Compound	Space group	Case	Functional	Result	lab value
Au6AgIn2	P42/mnm	(100) surface, 13.3 Å film	PBEsol	density of states within about 0.2 eV of the Fermi level 0.348 states/eV per atom	-
ordered Sn4As3Se0.5S0.5	#71	-	HSE06	density of states within about 0.4 eV of the Fermi level 0.375 states/eV per atom	-
WNb3C4	#166	Mo_W defect, substituted fraction x = 1/4	PET-OMAD-S (machine-learned potential)	substitution energy -0.2 eV	-
FePSe(001) surface	#14	slab thickness = 7.9 Å	r²SCAN	surface energy 0.7 J/m2	-
CoCrNb	#38	-	r²SCAN	density of states within about 0.4 eV of the Fermi level 1.133 states/eV per atom	-
Cu5Rh(010) surface	#12	slab thickness = 3.6 Å	HSE06	calculated band gap 0.0 eV	-
4H-tin disulfide	-	Cd_Sn defect, substituted fraction x = 1/18	LDA	substitution energy 1.8 eV	-
silver tellurite (Ag2TeO3)	#14	-	r²SCAN	lattice constant a 4.913 Å; lattice constant b 10.38 Å; lattice constant c 7.168 Å; density 7.125 g/cm³; mean distance to the nearest neighbour 2.046 Å; β of the conventional cell 93.68 °	a = 4.917, b = 10.547, c = 7.004 Å (crystal structure determination, on the paper's own axes)
TiW2AgAl5	Fmm2	(010) surface, 20.2 Å film	r2SCAN+rVV10	calculated band gap 0.0 eV	-
Cu7LaO12	#204	neutral La_Cu defect (6-fold site), 40-atom simulation cell, with respect to the elemental phases	MACE-MPA-0 (machine-learned potential)	formation energy -4.8 eV	-
HfScLuO5	#36	neutral V_O defect (site 1 of 5), 32-atom simulation cell, with respect to the elemental phases	SevenNet-0+D3(BJ) (machine-learned potential)	formation energy 7.4 eV	-
Sr3SiO	#74	Sb_Si defect, substituted fraction x = 1/8	HSE06	calculated widest gap near the Fermi level 0.338 eV; largest spin moment on one atom 0.023 μB	undoped Sr3SiO (Pnma): band gap 0.84 eV (powder, diffuse reflectance)